Computed values

Task: estimate the DFT (r2SCAN) result for Si2O3Cl2 (I2_13).
Answer: atomic volume 22.2 Å^3/atom
In experiments on Si2O3Cl2 (R-3), the volume is 20.34 Å³/atom (291 K, diffraction).